Simulation summary

Ag2 Fe1 O4 Zn1 (P2/m, no. 10), ++− spin pattern / r2SCAN / density of states within about 0.4 eV of the Fermi level 0.259 states/eV per atom / spin polarisation near the Fermi level 4.68 % / largest spin moment on one atom 2.767 μB
InN (F-43m) / rVV10 / volume 16.4 Å³ per atom; vs measured: InN (P63mc): volume 15.39 Å³/atom (diffraction)
Ca4As2ClI (R-3m), R-3m order with 40% unlike pairs / MACE-MPA-0 (machine-learned potential) / volume 29.8 Å³ per atom
Ga1 Mn1 Pt1 Ru1 (R3m, no. 160) / SevenNet-l3i5 (machine-learned potential) / formation energy -0.40 eV per atom
Fe1 Pt2 Zn1 (Pmmm, no. 47), ++− spin pattern / HSE06 / computed band gap 0.00 eV
Rb4Mg2SnSi (Amm2) / PET-OMat-S (machine-learned potential) / volume 41.3 Å³ per atom
carbon dioxide (CO2) (P42/mnm, no. 136) / HSE06 (remark: doubtful: it includes the strain energy of another functional's geometry) / energy relative to the Cc structure 1125 meV/atom
C10H24Cu2N4O8 (P-1), at 0.5 GPa / rev-vdW-DF2+U (remark: not the ground state) / largest spin moment on one atom 0.607 μB